DFT results

Li2Al2SiGe3O12 in P1 was studied in rigid-ion Morse (force field), where its volume equals 10.6 Å^3/atom. hexagonal K<sub>10</sub>N<sub>3</sub>I in P-6m2 was studied in PW91, where its VRH shear modulus G equals 5.30 GPa, its Young's modulus (Voigt–Reuss–Hill average) equals 14.14 GPa, its elastic stiffness constant C<sub>11</sub> equals 22.47 GPa, its elastic stiffness constant C<sub>12</sub> equals 12.63 GPa, its elastic stiffness constant C<sub>13</sub> equals 7.09 GPa and its elastic stiffness constant C<sub>33</sub> equals 29.74 GPa. Within DFT-PBE, monoclinic ZrPtS<sub>4</sub> in P2/m (-4.5% axial strain in the [010] direction) is found to have a calculated bandgap energy of 0.66 eV. Within SevenNet-l3i5 (machine-learned potential), CoIrNi2Si4 in Pm is found to have a lowest optical phonon frequency at Γ (imaginary shown as negative) of 110.5 cm^-1. orthorhombic Ag<sub>2</sub>CuSn in Pmm2 (+1% axial strain in the [010] direction) was studied in SevenNet-l3i5 (machine-learned potential), where its volume equals 17.9 Å^3/atom. cubic hafnium dioxide in Fm-3m was studied in DFT-PBEsol, where its calculated lowest direct band-gap energy E<sub>dir</sub> equals 3.747 eV. As measured, HfO2 (monoclinic, P21/c) has a smallest direct gap of 5.61 eV (powder, 300 K, diffuse reflectance). monoclinic ordered NiSi<sub>0.25</sub>Ge<sub>0.75</sub> in Pm was studied in SevenNet-l3i5 (machine-learned potential), where its volume equals 13.2 Å^3/atom. Within DFT-PBE, cubic Hg<sub>2</sub>Ge in Fm-3m is found to have a mean density of states in a window of roughly ±0.2 eV centred on E<sub>F</sub> of 0.401 states/eV per atom and an average Fermi velocity of 8.838 10⁵ m/s. monoclinic ordered In<sub>0.25</sub>Al<sub>0.25</sub>Ga<sub>0.5</sub>Sb in Cm was studied in MACE-MPA-0 (machine-learned potential), where its lowest optical phonon frequency at Γ (imaginary shown as negative) equals 41.49 cm^-1. orthorhombic Ru<sub>3</sub>Ni in Cmc2<sub>1</sub> (-3% axial strain in the [001] direction) was studied in DFT-PBEsol, where its calculated bandgap energy equals 0.00 eV. Within DFT-PBEsol, Hf2GeSiS2 in P-4m2 is found to have a formation enthalpy of -1.21 eV per atom. trigonal ordered In<sub>0.5</sub>Ga<sub>0.5</sub>P in P3m1 was studied in DFT (r2SCAN), where its m<sub>h</sub>* (harmonic average over directions) equals 0.226 m₀. Within DFT-PBEsol, orthorhombic KScTi<sub>2</sub>O<sub>6</sub> in Amm2 is found to have a formation enthalpy of -2.98 eV per atom. Sn2HfGeP4 in Cm was studied in PET-OMAD-S (machine-learned potential), where its volume equals 25.5 Å^3/atom. Within DFT-PBE, rhombohedral ordered MgGe<sub>0.5</sub>Si<sub>0.5</sub>O<sub>3</sub> in R3 is found to have a conduction-band effective mass of 0.39 m₀. trigonal AgCu in P3m1 ((11-20) in-plane biaxial strain of -2.25%) was studied in DFT (LDA) (remark: doubtful), where its total energy per atom referenced to zero strain equals 7.034 meV atom⁻¹. Rb2NiF6 in Fm-3m (+1% biaxial strain in the (001) plane) was studied in DFT-PBEsol, where its total energy per atom referenced to zero strain equals 0.024 meV atom⁻¹ and its half-trace of the in-plane stress tensor (compression negative) equals 0.335 GPa. willemite-II trisilicon tetranitride was studied in GFN1-xTB (tight binding), where its conduction-band effective mass equals 0.76 m₀. When Si3N4 (amorphous) is measured, the electron mass is 0.5 m_e (film, approximate value). rhombohedral RuNiGe<sub>4</sub> in R-3m (+1% axial strain in the [11-20] direction) was studied in DFT-PBE, where its volume equals 16.9 Å^3/atom. A sheet of arsenic(III) telluride (As<sub>2</sub>Te<sub>3</sub>) (in-plane ε<sub>xx</sub> = ε<sub>yy</sub> = +4.8%) was studied in WC (remark: doubtful: the gap is so narrow that the bands may be inverted), where its conduction-band effective mass equals 0.11 m₀. tetragonal Fe<sub>3</sub>SeTe<sub>2</sub> in P4mm was studied in DFT (LDA), where its net magnetic moment μ equals 0.97 μB/atom. Within DFT-PBE, monoclinic ordered InP<sub>0.5</sub>As<sub>0.5</sub> in C2 (remark: doubtful) is found to have a VRH shear modulus G of 23.79 GPa, a Young's modulus (Voigt–Reuss–Hill average) of 62.18 GPa, a ν<sub>VRH</sub> of 0.307, an empirically predicted hardness H<sub>V</sub> of 3.592 GPa, an isotropic aggregate V<sub>P</sub> of 4.142 km s⁻¹ and a transverse sound velocity v<sub>t</sub> of the polycrystalline aggregate of 2.187 km s⁻¹. trigonal titanium monoaluminide (TiAl) in P3m1 was studied in TPSS (remark: doubtful: it includes the strain energy of another functional's geometry), where its formation enthalpy equals -0.11 eV per atom. In experiments on TiAl (P4/mmm), the formation enthalpy is -80.2 kJ/mol. trigonal Sc<sub>3</sub>Ga<sub>2</sub>AlN<sub>6</sub> in P3m1 ((0001) in-plane biaxial strain of -1.5%) was studied in hybrid DFT (HSE06), where its calculated lowest direct band-gap energy E<sub>dir</sub> equals 3.809 eV.